Simulation summary

crystal, space group, case, functional, remark, result, measured
MgSnBr6, "R-3, No. 148", -3% biaxial strain in the (0001) plane, DFT-HSE06, -, computed minimum direct band gap 2.366 eV; E_strain 6.590 meV/atom; mean in-plane stress σ_∥ (positive = tensile) -1.300 GPa, -
B5PAsSb3, "R3m, No. 160", -1.5% biaxial strain in the (10-10) plane, B3LYP, -, computed minimum direct band gap 2.226 eV, -
Sr2SbSnBi, P21/m, -, rMS-RPBEl, -, computed electronic band gap 0.00 eV, -
CuAu-ordered In0.5Ga0.5P, -, +1% uniaxial strain along [001], rVV10, -, computed electronic band gap 0.48 eV, "unstrained In0.5Ga0.5P (alloy, F-43m): band gap 1.9 eV (295 K)"
c-BN, -, +0.75% shear strain between [110] and [001], PET-OMat-S+D3(BJ) (machine-learned potential), -, orientation-averaged phonon thermal conductivity at 300 K 794.6 W/m·K; average lattice thermal conductivity of the isotopically pure crystal at 300 K 1643 W/m·K, "unstrained BN (cubic, F-43m): thermal conductivity 6 W/(cm K) (polycrystal)"
RbAgS, "P-6m2, No. 187", -, DFT-PBEsol, doubtful: the gap is so narrow that the bands may be inverted, direction-averaged hole mass m_h (harmonic mean) 0.349 m_0, -
BeCuAgGeTe4, "I-4, No. 82", -, DFT-r2SCAN, -, DOS near E_F (about ±0.2 eV) 0.144 states/eV per atom, -
ordered BiAl0.75Ga0.25O3, "P-1, No. 2", -, SevenNet-0 (machine-learned potential), -, bulk modulus B 158 GPa, -